We ran HSE06@PBE on PbGe$_3$O$_8$ [C2/m] and found that its calculated band gap is 2.08 eV. We ran optB86b-vdW on Li$_3$Ag$_2$Cu intermetallic [Amm2] and found that its calculated band gap is 0.00 eV. When MoZrTi$_2$O$_8$ (molybdenum zirconium titanium oxide) [P422] is calculated with DFT-HSE06, the calculated band gap is 1.79 eV. We ran DFT-HSE06 on Hf6PbAs2 [P3] and found that its calculated band gap is 0.00 eV. When AgNCO [P2$_1$/m] (P = 3 GPa) is calculated with HSE06+D3, the calculated band gap is 4.55 eV. When Hg3ZnSTe3 [R3m] (+3.6% shear strain between [11-20] and [0001]) is calculated with GW (G₀W₀@r²SCAN), the calculated band gap is 0.35 eV. When RbAg$_2$AuS$_2$ (rubidium silver gold sulfide) [C2/c] is calculated with DFT (LDA), the calculated band gap is 1.65 eV. We ran HSE06+D3 on C$_{16}$H$_2$Br$_2$F$_{10}$N$_4$ [P$\bar{1}$] (P = 6 GPa) and found that its calculated band gap is 2.38 eV. When unstrained BaS (Fm-3m) is measured, the optical gap is 3.88 eV (at an unstated temperature). We ran DFT (LDA) on rock-salt BaS [Fm-3m] (+0.8% biaxial strain in the (111) plane) and found that its calculated band gap is 1.84 eV. When Dy$_2$Pd$_3$ZnSi$_4$ (dysprosium palladium zinc silicide) [P$\bar{4}$m2] is calculated with HISS, the calculated band gap is 0.00 eV. When HfZr$_3$Co$_4$Pd$_4$In$_4$ [P$\bar{4}$3m] is calculated with DFT-r2SCAN, the calculated band gap is 0.00 eV. When Ta$_6$CuP$_2$ (tantalum copper phosphide) [P$\bar{6}$2m] is calculated with DFT-PBEsol, the calculated band gap is 0.00 eV.